Computed values

Task: estimate the PBEsol result for La17ScZn18Si18 (space group P-62m).
Answer: formation energy -0.64 eV/atom

Task: estimate the r2SCAN result for Cu₅Sb₂ (space group R-3m, no. 166).
Answer: formation energy 0.07 eV/atom

Q: What does PBEsol give for CaY4AgSiBi (space group Fmmm)?
A: The formation energy is -0.59 eV/atom.

Task: estimate the r2SCAN result for V₁₇S₃₂ (space group C2/m, no. 12).
Answer: formation energy -1.06 eV/atom

Task: estimate the r2SCAN result for Y₅Pt₇Se₂ (space group I4/mmm, no. 139).
Answer: formation energy -1.44 eV/atom

Q: What does r2SCAN+rVV10 give for CaHgMo2O8 (space group I-4)?
A: The formation energy is -2.20 eV/atom.

Q: What does r2SCAN give for ErHfN₂ (space group R-3m, no. 166)?
A: The formation energy is -2.05 eV/atom.

Q: What does r2SCAN+rVV10 give for Sr3AlN3 (space group P63/m)?
A: The formation energy is -1.03 eV/atom.

Q: What does r2SCAN+rVV10 give for TeO2 (space group Ia-3)?
A: The formation energy is -1.05 eV/atom.
Experiment gives TeO2 (P41212) a formation enthalpy of -77.58 kcal/mol (291 K).

Q: What does r2SCAN give for BaLaAlTiO₆ (space group Pmmm, no. 47)?
A: The formation energy is -3.47 eV/atom.

Q: What does r2SCAN give for LaAc₂V₂N₆ (space group C2/m, no. 12)?
A: The formation energy is -1.45 eV/atom.

Task: estimate the r2SCAN result for Ti2AlC (space group R-3m).
Answer: formation energy -0.76 eV/atom

Q: What does r2SCAN give for Ni₆Ru₂Al₇Si₂ (space group P-31m, no. 162)?
A: The formation energy is -0.63 eV/atom.

Q: What does r2SCAN+rVV10 give for Mg₂Ga₄O₂S₅Cl₂ (space group P3m1, no. 156)?
A: The formation energy is -1.46 eV/atom.

Task: estimate the r2SCAN result for NaLi₇O₄ (space group R-3m, no. 166).
Answer: formation energy -1.86 eV/atom

Task: estimate the r2SCAN+rVV10 result for RbIn9As8Te2 (space group P-4m2).
Answer: formation energy -0.46 eV/atom

Task: estimate the r2SCAN result for ZrMo₂N₄ (space group Pbcn, no. 60).
Answer: formation energy -1.13 eV/atom

Q: What does r2SCAN give for KHf₂BTe₂ (space group P-3m1, no. 164)?
A: The formation energy is -0.88 eV/atom.

Q: What does r2SCAN+rVV10 give for AlO(OH) (space group Cmc21)?
A: The formation energy is -2.54 eV/atom.
In experiments on it, the formation enthalpy is -994.2 kJ/mol (powder, 298 K, high-temperature oxide-melt drop solution calorimetry).

Q: What does r2SCAN+rVV10 give for chalcopyrite LiInTe₂?
A: The formation energy is -0.75 eV/atom.

Q: What does r2SCANh give for BaThAlP₃ (space group Pnma, no. 62)?
A: The formation energy is -1.34 eV/atom.

Q: What does r2SCAN give for Ti₈N₅ (space group Pmm2, no. 25) (no spin)?
A: The formation energy is -1.60 eV/atom.

Task: estimate the r2SCAN result for NaO₂ (space group Pnma, no. 62).
Answer: formation energy -0.85 eV/atom
As measured, NaO2 (Fm-3m) has a formation enthalpy of -260.2 kJ/mol (298 K).

Task: estimate the HSE06+D3 result for CdZnTe2 (space group I-42d).
Answer: formation energy -0.50 eV/atom

Q: What does r2SCAN give for ThCu₄Ag (space group F-43m, no. 216)?
A: The formation energy is -0.17 eV/atom.

Q: What does r2SCAN give for SrTcO₃ (space group Pnma, no. 62)?
A: The formation energy is -2.43 eV/atom.

Task: estimate the r2SCAN result for Cu₆IrO₈ (space group C2/m, no. 12).
Answer: formation energy -0.66 eV/atom

Task: estimate the r2SCANh result for Zn₇SnGe₈O₂₄ (space group Pm, no. 6).
Answer: formation energy -1.61 eV/atom

Q: What does r2SCAN give for Fe₄GeAs (space group P-62m, no. 189)?
A: The formation energy is 0.04 eV/atom.

Q: What does r2SCAN+rVV10 give for Ta₂WSi₄As₂ (space group I4/mmm, no. 139) (no spin)?
A: The formation energy is -0.33 eV/atom.

Task: estimate the HSE06 result for Ca₄CdO₅ (space group R-3m, no. 166).
Answer: formation energy -2.61 eV/atom

Q: What does r2SCAN give for epsilon-W₂C?
A: The formation energy is 0.03 eV/atom.
Experimentally, W2C (phase not stated) has a formation enthalpy of -26.359 kJ/mol (298 K).